Computed values

crystal & space group & experiment & functional & remark & result \\
\hline
Rb4Fe2O5 & C2/c & - & r2SCAN+U & - & pressure derivative of the band gap 46.4 meV/GPa; theoretical ∂E$_{g}$/∂(ln V) -1.82 eV; theoretical change in the smallest direct energy gap per unit volumetric strain -1.77 eV; volume scaling exponent of the magnetic moment 0.07; K 39.2 GPa \\
AgPdAuF$_{6}$ & P4$_{2}$nm & - & DFT-r2SCAN & - & pressure derivative of the band gap -9.4 meV/GPa; theoretical ∂E$_{g}$/∂(ln V) 0.57 eV; theoretical change in the smallest direct energy gap per unit volumetric strain 0.73 eV; K 60.6 GPa \\
AlSbO$_{4}$ (aluminum antimonate) & Cmmm & - & DFT-r2SCAN & - & pressure derivative of the band gap 43.9 meV/GPa; theoretical ∂E$_{g}$/∂(ln V) -9.68 eV; theoretical change in the smallest direct energy gap per unit volumetric strain -9.68 eV; K 220 GPa \\
BaLaAlS$_{4}$ & P2$_{1}$/m & - & r2SCAN+rVV10 & - & pressure derivative of the band gap -74.2 meV/GPa; theoretical ∂E$_{g}$/∂(ln V) 3.23 eV; theoretical change in the smallest direct energy gap per unit volumetric strain 3.80 eV; K 43.6 GPa \\
CoC$_{2}$O$_{4}$·4H$_{2}$O & P$\bar{1}$ & - & r2SCAN+U+rVV10 & - & pressure derivative of the band gap -56.9 meV/GPa; theoretical ∂E$_{g}$/∂(ln V) 1.04 eV; theoretical change in the smallest direct energy gap per unit volumetric strain 1.00 eV; volume scaling exponent of the magnetic moment 0.00; K 18.3 GPa \\
NH$_{4}$B$_{3}$H$_{8}$ & Cmcm & - & r2SCAN+rVV10 & - & pressure derivative of the band gap 42.5 meV/GPa; theoretical ∂E$_{g}$/∂(ln V) -0.70 eV; theoretical change in the smallest direct energy gap per unit volumetric strain -0.07 eV; K 16.6 GPa \\
Zr(Se$_{2}$O$_{5}$)(SeO$_{4}$) & Cc & - & DFT-r2SCAN & - & pressure derivative of the band gap 46.7 meV/GPa; theoretical ∂E$_{g}$/∂(ln V) -1.74 eV; theoretical change in the smallest direct energy gap per unit volumetric strain -0.98 eV; K 37.2 GPa \\
ScAl2CON & R-3m & - & DFT-r2SCAN & - & pressure derivative of the band gap 14.1 meV/GPa; theoretical ∂E$_{g}$/∂(ln V) -2.69 eV; theoretical change in the smallest direct energy gap per unit volumetric strain -4.05 eV; K 191 GPa \\
C11H14ClNO2 & P21 & - & r2SCAN+rVV10 & - & pressure derivative of the band gap -113 meV/GPa; theoretical ∂E$_{g}$/∂(ln V) 1.35 eV; theoretical change in the smallest direct energy gap per unit volumetric strain 0.88 eV; K 11.9 GPa \\
scheelite-type yttrium orthovanadate & I4$_{1}$/a & bulk modulus 138 GPa (powder, high-pressure XRD); YVO4 (I41/amd): pressure slope of the gap 18.7 meV/GPa (by optical absorption, on a single crystal) & DFT-r2SCAN & - & pressure derivative of the band gap 4.4 meV/GPa; theoretical ∂E$_{g}$/∂(ln V) -0.68 eV; theoretical change in the smallest direct energy gap per unit volumetric strain -0.68 eV; K 155 GPa \\
Na$_{2}$Si$_{3}$O$_{7}$ (sodium trisilicate) & C2/c & - & DFT-r2SCAN & - & pressure derivative of the band gap 73.7 meV/GPa; theoretical ∂E$_{g}$/∂(ln V) -7.71 eV; theoretical change in the smallest direct energy gap per unit volumetric strain -7.71 eV; K 105 GPa \\
CsVO(PO$_{4}$) & P2$_{1}$2$_{1}$2$_{1}$ & - & r2SCAN+U & - & pressure derivative of the band gap 10.2 meV/GPa; theoretical ∂E$_{g}$/∂(ln V) -0.28 eV; theoretical change in the smallest direct energy gap per unit volumetric strain -0.25 eV; volume scaling exponent of the magnetic moment 0.06; K 27.7 GPa \\
columbite manganese niobate & - & - & r2SCAN+U & - & pressure derivative of the band gap -42.8 meV/GPa; theoretical ∂E$_{g}$/∂(ln V) 6.24 eV; theoretical change in the smallest direct energy gap per unit volumetric strain 6.00 eV; volume scaling exponent of the magnetic moment 0.08; K 146 GPa \\
Ca2MnTa2O8 & C2/c & - & r2SCAN+U & - & pressure derivative of the band gap -48.5 meV/GPa; theoretical ∂E$_{g}$/∂(ln V) 5.47 eV; theoretical change in the smallest direct energy gap per unit volumetric strain 5.54 eV; volume scaling exponent of the magnetic moment 0.12; K 113 GPa \\
BaMn$_{2}$O$_{3}$ & Immm & - & r2SCAN+U & - & pressure derivative of the band gap 7.0 meV/GPa; theoretical ∂E$_{g}$/∂(ln V) -0.78 eV; theoretical change in the smallest direct energy gap per unit volumetric strain -0.57 eV; volume scaling exponent of the magnetic moment 0.13; K 111 GPa \\
Na3AlP3O9N & P213 & - & DFT-r2SCAN & - & pressure derivative of the band gap 84.5 meV/GPa; theoretical ∂E$_{g}$/∂(ln V) -5.45 eV; theoretical change in the smallest direct energy gap per unit volumetric strain -5.52 eV; K 64.5 GPa \\
Cd$_{2}$TeS & P3m1 & - & r2SCAN+rVV10 & - & pressure derivative of the band gap 14.0 meV/GPa; theoretical ∂E$_{g}$/∂(ln V) -0.70 eV; theoretical change in the smallest direct energy gap per unit volumetric strain -0.70 eV; K 49.9 GPa \\
C$_{26}$H$_{22}$N$_{4}$O$_{6}$ & P$\bar{1}$ & - & r2SCAN+rVV10 & - & pressure derivative of the band gap 30.0 meV/GPa; theoretical ∂E$_{g}$/∂(ln V) -0.50 eV; theoretical change in the smallest direct energy gap per unit volumetric strain -0.36 eV; K 16.5 GPa \\
TlCrF$_{4}$ & C2/c & - & r2SCAN+U & - & pressure derivative of the band gap -9.7 meV/GPa; theoretical ∂E$_{g}$/∂(ln V) 0.44 eV; volume scaling exponent of the magnetic moment 0.02; K 45.2 GPa \\
AuHfF6 & I4/mmm & - & DFT-r2SCAN & - & pressure derivative of the band gap -30.0 meV/GPa; theoretical ∂E$_{g}$/∂(ln V) 2.02 eV; theoretical change in the smallest direct energy gap per unit volumetric strain 1.80 eV; volume scaling exponent of the magnetic moment -0.04; K 67.3 GPa \\
Mn$_{3}$PtO$_{8}$ & R$\bar{3}$m & - & r2SCAN+U+rVV10 & - & pressure derivative of the band gap -18.3 meV/GPa; theoretical ∂E$_{g}$/∂(ln V) 0.88 eV; theoretical change in the smallest direct energy gap per unit volumetric strain 0.76 eV; volume scaling exponent of the magnetic moment 0.12; K 48.4 GPa \\
CH$_{3}$N$_{4}$NaO$_{2}$ & P2$_{1}$/c & - & r2SCAN+rVV10 & - & pressure derivative of the band gap -13.1 meV/GPa; theoretical ∂E$_{g}$/∂(ln V) 0.35 eV; theoretical change in the smallest direct energy gap per unit volumetric strain 0.39 eV; K 26.9 GPa \\
SrIrF$_{6}$ & C2/m & - & DFT-r2SCAN & - & pressure derivative of the band gap -4.8 meV/GPa; theoretical ∂E$_{g}$/∂(ln V) 0.31 eV; theoretical change in the smallest direct energy gap per unit volumetric strain 0.31 eV; volume scaling exponent of the magnetic moment 0.04; K 65.4 GPa \\
RbPrTe$_{4}$ & P4/nbm & - & r2SCAN+rVV10 & 4f levels left out & pressure derivative of the band gap -22.4 meV/GPa; theoretical ∂E$_{g}$/∂(ln V) 0.61 eV; theoretical change in the smallest direct energy gap per unit volumetric strain 1.49 eV; K 27.4 GPa \\
α-ZrP (Zr(HPO$_{4}$)$_{2}$·H$_{2}$O) & - & - & r2SCAN+rVV10 & - & pressure derivative of the band gap -0.3 meV/GPa; theoretical ∂E$_{g}$/∂(ln V) 0.01 eV; theoretical change in the smallest direct energy gap per unit volumetric strain -0.27 eV; K 23.8 GPa \\
C12H11CuIN3O & P-1 & - & r2SCAN+rVV10 & - & pressure derivative of the band gap -113 meV/GPa; theoretical ∂E$_{g}$/∂(ln V) 1.14 eV; theoretical change in the smallest direct energy gap per unit volumetric strain 1.12 eV; K 10.1 GPa \\
CdIn2Cl4 & Pbam & - & r2SCAN+rVV10 & - & pressure derivative of the band gap -342 meV/GPa; theoretical ∂E$_{g}$/∂(ln V) 6.54 eV; theoretical change in the smallest direct energy gap per unit volumetric strain 6.54 eV; K 19.1 GPa \\
C$_{7}$H$_{7}$ClCoN$_{2}$O$_{4}$ & C2/c & - & r2SCAN+rVV10 & - & pressure derivative of the band gap -3.3 meV/GPa; theoretical ∂E$_{g}$/∂(ln V) 0.08 eV; theoretical change in the smallest direct energy gap per unit volumetric strain 0.02 eV; volume scaling exponent of the magnetic moment -0.01; K 23.3 GPa \\
GeSe$_{2}$ (germanium diselenide) & Fdd2 & - & r2SCAN+rVV10 & - & pressure derivative of the band gap -16.3 meV/GPa; theoretical ∂E$_{g}$/∂(ln V) 0.32 eV; theoretical change in the smallest direct energy gap per unit volumetric strain 0.49 eV; K 19.5 GPa \\
C$_{12}$H$_{13}$CdCl$_{2}$N$_{5}$ & P$\bar{1}$ & - & r2SCAN+rVV10 & - & pressure derivative of the band gap -65.5 meV/GPa; theoretical ∂E$_{g}$/∂(ln V) 0.95 eV; theoretical change in the smallest direct energy gap per unit volumetric strain 0.97 eV; K 14.5 GPa \\
NbOI2Br & C2 & - & r2SCAN+rVV10 & - & pressure derivative of the band gap -33.2 meV/GPa; theoretical ∂E$_{g}$/∂(ln V) 0.50 eV; theoretical change in the smallest direct energy gap per unit volumetric strain 0.87 eV; K 14.9 GPa \\
C$_{12}$H$_{24}$Ca$_{2}$CoN$_{6}$O$_{24}$ & P$\bar{1}$ & - & r2SCAN+U+rVV10 & - & pressure derivative of the band gap -58.5 meV/GPa; theoretical ∂E$_{g}$/∂(ln V) 1.46 eV; theoretical change in the smallest direct energy gap per unit volumetric strain 1.45 eV; K 24.9 GPa \\